Computed values

r2SCAN predicts that ScNiZn4 (space group P-6m2, no. 187) has a mass per unit volume of 6.836 g cm⁻³, an avg. NN distance r_NN of 2.540 Å, a unit-cell parameter a of 4.967 Å, a length of lattice vector c of 4.152 Å and a ⟨d_NN⟩ (Sc site, 18-fold coordination) of 3.114 Å.
In the lab, unstrained TiO2 (I41/amd) shows a volume of 11.17 Å³/atom (diffraction). LDA gives anatase TiO2 (-1.6% equibiaxial strain in (001)) a V/N of 11.0 A^3/atom.
PET-OMat-S+D3(BJ) (machine-learned potential) gives Cd3ZnSTe3 (space group R3m) (-3% biaxial strain in the (11-20) plane) an E_strain of 12.37 meV atom⁻¹ and a mean in-plane normal stress in the tension-positive convention of -2.166 GPa.
HISS+SOC predicts that CaRhCu4 (space group F-43m, no. 216) has a near-Fermi-level density of states (DOS, window half-width ≈ 0.2 eV) of 0.271 states/eV per atom.
PBEsol predicts that BeZn3SeS3 (space group Pmm2, no. 25) has a static ε_r of 8.9.
PBEsol gives Ga3Al2P3N2 (space group R3m) a K_0 of 106 GPa.
PET-OMat-S+D3(BJ) (machine-learned potential) gives Sr2SSe (space group P4/mmm) a V/N of 28.5 A^3/atom.
r²SCAN+SOC gives Ti3TaAl4 (space group C2/m, no. 12) a near-Fermi-level density of states (DOS, window half-width ≈ 0.2 eV) of 0.649 states/eV per atom.